When a sheet of NbW2S6 (space group Cm) (1 layer) is calculated with r2SCAN+D3(BJ), the workfunction is 5.94 eV.
We ran DFT (r2SCAN) on C14 ScMn₂ (10-10) (space group P6₃/mmc, #194) (8.4 Å thick film) (remark: doubtful) and found that its workfunction is 3.24 eV.
When the (100) surface of Pd2GeSi (space group Pmn21) (5.2 Å film) is calculated with DFT (PBE), the workfunction is 4.52 eV.
When a sheet of O1-CoO2 (space group P-3m1) (1 layer) is calculated with rev-vdW-DF2, the workfunction is 7.94 eV.
When Ti₂Mo₂CN (100) (space group I-4m2, #119) (4.2 Å thick film) is calculated with RPBE, the workfunction is 3.35 eV.
When a (001) film of CdO (about 12 Å thick, with Cu for the outermost Cd) is calculated with hybrid DFT (HSE06) (remark: doubtful: this k-mesh is coarse for a metal), the workfunction is 6.73 eV.
We ran DFT (PBE) on tantalum mononitride (10-10) (space group P-62m, #189) (7.5 Å thick film) and found that its workfunction is 4.38 eV. Experimentally, TaN (phase not stated) has a work function of 4.3 eV (film, approximate, gate metal).
We ran DFT (PBE) on HfZr₂N₃ (110) (space group I4/mmm, #139) (6.8 Å thick film) and found that its workfunction is 1.93 eV.
We ran DFT (PBE) on a (11-20) thin film of ZnSiPAs (roughly 8 angstroms thick, using the ordered phase's crystallographic axes, outermost arsenic atoms replaced by antimony) and found that its workfunction is 4.75 eV.
When α-tantalum metal (111) (4.7 Å thick film) is calculated with DFT (PBEsol), the workfunction is 3.81 eV. As measured, the (111) surface of Ta (Im-3m) has a work function of 4 eV (single crystal, (111) face, linear temperature fit extrapolated to 0 K, thermionic emission).
When the (11-20) surface of RhCo (space group P-6m2) (6.6 Å film) is calculated with RPBE, the workfunction is 4.25 eV.
When a nanosheet of 2H-niobium disulphide (3-layer-thick film) is calculated with optB88-vdW, the workfunction is 6.39 eV.
When rutile vanadium dioxide (100) (11.3 Å thick film) is calculated with DFT (r2SCAN), the workfunction is 5.75 eV. Measurements on VO2 (P21/c) find a work function of 4.81 eV.
When LaFeSi (100) (space group P4/nmm, #129) (4.0 Å thick film) is calculated with DFT (PBEsol), the workfunction is 2.95 eV. When LaFeSi (P4/nmm) is measured, the work function is 3.2 eV (powder).
When the (001) surface of WMoC (space group P21/c) (12.1 Å film) is calculated with DFT (PBE), the workfunction is 4.22 eV.
We ran DFT (r2SCAN) on a (100) thin film of MnFeB₂ (thickness t ≈ 7 Å (ordered-cell indices)) (remark: doubtful) and found that its workfunction is 4.70 eV.